Calculated properties

C20H16Br4FeS8Se8 (P-1), [010] axis strained uniaxially by +1%
functional: rVV10
D(E) averaged from about 0.4 eV below to about 0.4 eV above E_F: 0.125 states/eV per atom
spin polarization around the Fermi energy: -41.83 %
largest local magnetic moment (spin contribution): 3.596 Bohr magnetons

MoP (P63/mmc)
functional: DFT-PBEsol
cell volume per atom: 14 Å^3/atom
measured: MoP (P-6m2): volume 14.35 Å³/atom (diffraction)